Computed values

Within PET-OMat-S (machine-learned potential), Co₃Ni₂Si₁₀ in C2/m is found to have a V/N of 13 Å^3/atom.
Within DFT (PBEsol), face-centered cubic palladium is found to have a V/N of 15 Å^3/atom. As measured, it has a volume of 14.75 Å³/atom (diffraction).
Within DFT (PBE), ordered In₀.₆Al₀.₄P₀.₆As₀.₄ in Cm is found to have a V/N of 25 Å^3/atom.
Within DFT-LDA, Al2NP in Pmn21 is found to have a V/N of 14 Å^3/atom.
Within MACE-MPA-0 (machine-learned potential), CoCu₂ in C2/m is found to have a V/N of 12 Å^3/atom.
Within DFT (PBE), PdNiSi₂ in Pmn2₁ is found to have a V/N of 14 Å^3/atom.
Within DFT (PBE), TlInF₆ in R3̄ is found to have a V/N of 17 Å^3/atom.
FeVO₃ in R3c was studied in r2SCAN+rVV10, where its V/N equals 10 Å^3/atom.
cotunnite-type calcium hydride in Pnma was studied in PET-OMAD-S (machine-learned potential), where its V/N equals 11 Å^3/atom. Measurements on it find a volume of 12.23 Å³/atom (293 K, diffraction).
Co2PtNiAl4 in P4/mmm was studied in DFT (PBEsol), where its V/N equals 12 Å^3/atom.
Within GFN1-xTB (tight binding), HfPbSi₄N₈ in P1 is found to have a V/N of 12 Å^3/atom.
alpha-quartz germanium dioxide in P3₂21 was studied in r2SCAN meta-GGA, where its V/N equals 14 Å^3/atom. Measurements on GeO2 (P3221) find a volume of 13.54 Å³/atom (298 K, diffraction).
Cu₂NCl in C2 was studied in DFT (PBEsol), where its V/N equals 16 Å^3/atom.
Sb₂InP₃ in P6̄m2 was studied in MACE-MPA-0 (machine-learned potential), where its V/N equals 28 Å^3/atom.
diamond cubic Si in Fd-3m was studied in DFT (PBEsol), where its V/N equals 20 Å^3/atom. Experiment gives it a volume of 20.02 Å³/atom (diffraction).
wurtzite cadmium sulfide in P6₃mc was studied in Stillinger-Weber (force field), where its V/N equals 25 Å^3/atom. Measurements on CdS (P63mc) find a volume of 25.12 Å³/atom (diffraction).
Within PET-OMat-S (machine-learned potential), Hf2W2N5 in C2/m is found to have a V/N of 12 Å^3/atom.
Within r2SCAN meta-GGA, ordered Zr₀.₅Ti₀.₅O₂ in C2/m is found to have a V/N of 13 Å^3/atom.
InGa₂As₃ in Imm2 was studied in r2SCAN+D3(BJ)-ATM, where its V/N equals 24 Å^3/atom.
aluminum antimonide in F4̄3m was studied in DFT-LDA, where its V/N equals 28 Å^3/atom. In the lab, AlSb (F-43m) shows a volume of 28.86 Å³/atom (diffraction).
Within DFT-LDA, ordered Sc₀.₆In₀.₄N in Immm is found to have a V/N of 11 Å^3/atom.
Within PET-OMAD-S+D3(BJ) (machine-learned potential), ordered Mg₀.₃₇₅Zn₀.₅Cd₀.₁₂₅S in Pm is found to have a V/N of 20 Å^3/atom.
ordered BaZr₀.₅Ti₀.₅O₃ in Amm2 was studied in SevenNet-0 (machine-learned potential), where its V/N equals 15 Å^3/atom.
Within DFT-LDA, wurtzite Si₀.₅Ge₀.₅ is found to have a V/N of 21 Å^3/atom.